First-principles data

Ag4Au (I4/m, tetragonal), at 2.5 GPa | EAM (force field) (remark: without LO-TO splitting) | highest Γ-point phonon frequency 171 1/cm
Cs3PS3 (R3m, rhombohedral), +1.5% uniaxial strain along [1-100] | r2SCAN (remark: without LO-TO splitting) | highest Γ-point phonon frequency 446 1/cm
AcCuO6Te (P312, trigonal), +1.2% shear strain between [11-20] and [0001] | MACE-MPA-0 (machine-learned potential) (remark: without LO-TO splitting) | highest Γ-point phonon frequency 646 1/cm
MnGa2Al6 (P-62m) | r2SCAN (remark: without LO-TO splitting) | highest Γ-point phonon frequency 334 1/cm
hexagonal OZr, +5.4% shear strain between [0001] and [1-100] | r2SCAN (remark: without LO-TO splitting) | highest Γ-point phonon frequency 542 1/cm
AlRu2Si (Fm-3m, cubic), +1% uniaxial strain along [110], other dimensions held | PET-OMat-S (machine-learned potential) (remark: without LO-TO splitting) | highest Γ-point phonon frequency 339 1/cm
CdMg3O4 (P-4m2, tetragonal) | PET-OMat-S (machine-learned potential) (remark: without LO-TO splitting) | highest Γ-point phonon frequency 600 1/cm
F3P (Ama2, orthorhombic) | r²SCAN+D3(BJ) (remark: without LO-TO splitting) | highest Γ-point phonon frequency 844 1/cm
CdHg4Se2Te3 (Imm2, orthorhombic), +0.5% biaxial strain in the (010) plane | Stillinger-Weber (force field) (remark: without LO-TO splitting) | highest Γ-point phonon frequency 228 1/cm
AgInSn2 (P4/mmm, tetragonal), +4.5% shear strain between [100] and [001] | HISS (remark: without LO-TO splitting) | highest Γ-point phonon frequency 107 1/cm
O2Sn (Pmn21, orthorhombic) | r2SCAN (remark: doubtful: this method may have relaxed the cell to another structure than the given one; without LO-TO splitting) | highest Γ-point phonon frequency 720 1/cm; vs experiment: O2Sn (rutile, P42/mnm): highest zone-centre phonon = 776 cm⁻¹ (B2g Raman)
Zr2ZnIn (Pmmm) | PBEsol (remark: without LO-TO splitting) | highest Γ-point phonon frequency 205 1/cm
Ti3TaN (Pm-3m) | LDA (remark: without LO-TO splitting) | highest Γ-point phonon frequency 630 1/cm
MoPd3 (P63/mmc, hexagonal) | HSE06 (remark: without LO-TO splitting) | highest Γ-point phonon frequency 240 1/cm
HfTiO4 (P21/m) | PBEsol (remark: without LO-TO splitting) | highest Γ-point phonon frequency 730 1/cm
AlBSb2 (P-4m2, tetragonal) | r2SCAN (remark: without LO-TO splitting) | highest Γ-point phonon frequency 536 1/cm
Se3Sn6Te (Amm2, orthorhombic) | r²SCAN+rVV10 (remark: without LO-TO splitting) | highest Γ-point phonon frequency 163 1/cm
Ag2At6HgLi3 (P31m, trigonal) | PET-MAD-S 1.6 (machine-learned potential) (remark: without LO-TO splitting) | highest Γ-point phonon frequency 262 1/cm
BeSe (P42/mnm, tetragonal) | PBEsol (remark: without LO-TO splitting) | highest Γ-point phonon frequency 567 1/cm; vs experiment: BeSe (F-43m): highest zone-centre phonon = 501 cm⁻¹ (film, Raman scattering)
Br2Sr2Te (R-3m, rhombohedral), +2.25% uniaxial strain along [0001] | r²SCAN+D3(BJ) (remark: without LO-TO splitting) | highest Γ-point phonon frequency 162 1/cm
Mn2CoZn (P4mm), at 10 GPa | r2SCAN (remark: without LO-TO splitting) | highest Γ-point phonon frequency 306 1/cm
Na2O4Pd3 (Immm, orthorhombic) | r2SCAN (remark: without LO-TO splitting) | highest Γ-point phonon frequency 576 1/cm
Au3AgZn2 (P4/mmm), on the lattice of Au3AgCu2 | MACE-MPA-0 (machine-learned potential) (remark: without LO-TO splitting) | highest Γ-point phonon frequency 172 1/cm
ScAu5 (F-43m) | SevenNet-0 (machine-learned potential) (remark: without LO-TO splitting) | highest Γ-point phonon frequency 236 1/cm
CaCdOSe (P63mc, hexagonal) | HSE06 (remark: without LO-TO splitting) | highest Γ-point phonon frequency 545 1/cm
Hg4MgSeTe4 (Imm2, orthorhombic) | r2SCAN (remark: without LO-TO splitting) | highest Γ-point phonon frequency 259 1/cm
B3 BeTe | r2SCAN (remark: without LO-TO splitting) | highest Γ-point phonon frequency 456 1/cm; vs experiment: BeTe (F-43m): highest zone-centre phonon = 461 cm⁻¹ (film, Raman scattering)
Al3Co2Ni (P4/mmm, tetragonal) | PBEsol (remark: without LO-TO splitting) | highest Γ-point phonon frequency 390 1/cm
MgInGaTe4 (I-4) | r2SCAN (remark: without LO-TO splitting) | highest Γ-point phonon frequency 250 1/cm
Zr3Nb2MoN6 (P3m1) | PBEsol (remark: without LO-TO splitting) | highest Γ-point phonon frequency 646 1/cm
Rh9Sb2Ti (P-3m1, trigonal) | r2SCAN (remark: without LO-TO splitting) | highest Γ-point phonon frequency 243 1/cm
RbGaH4 (F-43m) | r²SCAN+D3(BJ)-ATM (remark: without LO-TO splitting) | highest Γ-point phonon frequency 1875 1/cm